LDA gives zincblende aluminum monophosphide a volume of 20.0 Å³ per atom.

PET-MAD-S 1.6 (machine-learned potential) predicts that ZnTiCl6 [R-3, no. 148] has a volume of 21.9 Å³ per atom.

PET-OMAD-S (machine-learned potential) predicts that GeSi2N4 [Pm, no. 6] has a volume of 11.1 Å³ per atom.

r2SCAN+D3(BJ)-ATM predicts that Ti6AlSiC4 [P-6m2, no. 187] (under biaxial strain of +1% in the (0001) plane) has a volume of 12.4 Å³ per atom.

r2SCAN+D3(BJ) predicts that ordered TiS1.75Se0.25 [P3m1, no. 156] has a volume of 19.7 Å³ per atom.

PBEsol predicts that TiTaWSi6 [P2, no. 3] (uniaxial strain ε = -3% along [001]) has a volume of 13.5 Å³ per atom.

BLYP predicts that LiPd2Sn [Fm-3m] has a volume of 17.2 Å³ per atom. Experiment gives it a volume of 15.36 Å³/atom (diffraction).

PBE predicts that ordered CdS0.75Te0.25 [Amm2, no. 38] (under biaxial strain of +2% in the (010) plane) has a volume of 29.1 Å³ per atom.